First-principles data

1. rhombohedral ordered AlP0.4Sb0.6 (11-20) [R3m], slab thickness = 8.3 Å: DFT-LDA computed lowest direct bandgap 1.117 eV
2. CaHgO2 [P63/mmc]: HISS computed lowest direct bandgap 4.730 eV, orientationally averaged effective hole mass (harmonic average) 1.177 m₀
3. tetragonal LiO2Cl [P42/ncm], two-dimensional crystal, 2L: GW (G0W0 from PBEsol) (remark: doubtful) computed lowest direct bandgap 6.562 eV
4. monoclinic bismuth tetroxide (BiO2) [C2/c]: r²SCAN computed lowest direct bandgap 1.751 eV [expt.: optical gap 2.0 eV (at an unstated temperature)]